Simulation summary

## mercury(II) telluride (HgTe), slab model of the (110) surface, roughly 12 Å in thickness, outermost Te sites occupied by Se
PBE results
theoretical band gap: 0.24 eV

## iron nickel phosphide Fe<sub>3</sub>NiP<sub>2</sub> (Pmn2<sub>1</sub>), (100) slab, slab thickness = 7.0 Å
r2SCAN results
theoretical band gap: 0.00 eV

## titanium niobium silicide TiNbSi<sub>2</sub> (Immm), (010) slab, slab thickness = 8.9 Å
rev-vdW-DF2 results
theoretical band gap: 0.00 eV

## TiW (Cmmm), (010) surface, 11.3 Å film
PBEsol results
theoretical band gap: 0.00 eV

## SnP (I4mm), (100) surface, 11.5 Å film
PBEsol results
theoretical band gap: 0.00 eV

## metallic silver (Ag) (R-3m), (10-11) slab, slab thickness = 12.3 Å
PBEsol results
theoretical band gap: 0.00 eV
experimental value: bulk Ag (Fm-3m): band gap = 0 eV (a metal, no gap)

## indium(II) selenide (InSe) (R3m), nanosheet, 2L
HSE06+D3(BJ) results
theoretical band gap: 1.81 eV
experimental value: InSe (gamma, layered, R3m): optical gap = 1.55 eV (few layers, 4 layers, 300 K, photoluminescence)

## MnAu<sub>2</sub>Al intermetallic (Fm-3m), (110) slab, slab thickness = 8.9 Å
PBEsol results
theoretical band gap: 0.00 eV

## Nb<sub>2</sub>CN (P3m1), (11-20) slab, slab thickness = 6.5 Å
PW91 results
theoretical band gap: 0.00 eV

## wurtzite AlP (P63mc)
PBEsol results
theoretical band gap: 1.82 eV
experimental value: AlP (F-43m): band gap = 2.45 eV (300 K, indirect absorption edge)

## copper (Cu), slab model of the (001) surface, thickness t ≈ 14 Å
PBEsol results
theoretical band gap: 0.00 eV

## GeSnO<sub>4</sub> (P2<sub>1</sub>/c), (001) slab, slab thickness = 7.7 Å
r2SCAN+D3(BJ)-ATM results
theoretical band gap: 1.74 eV

## gallium monoarsenide (GaAs), (110) slab, slab thickness = 6.1 Å
PBE+D3(BJ) results
theoretical band gap: 0.35 eV
experimental value: bulk GaAs (zincblende, F-43m): band gap = 1.43 eV

## hafnium titanate (HfTiO<sub>4</sub>) (I4<sub>1</sub>md)
PBEsol results
theoretical band gap: 2.36 eV
experimental value: HfTiO4 (orthorhombic, Pbcn): optical gap = 3.42 eV (film, as deposited, indirect allowed transition, XPS Hf:Ti 0.48:0.52, optical absorption)

## M'-type yttrium orthotantalate, (010) slab, slab thickness = 5.5 Å
PBE results
theoretical band gap: 4.75 eV
experimental value: YTaO4 (P2/c): optical gap = 5.1 eV (at an unstated temperature, from absorption and luminescence, on a powder)

## Sb<sub>2</sub>Te<sub>2</sub>S, nanosheet
HSE06@PBE results
theoretical band gap: 1.02 eV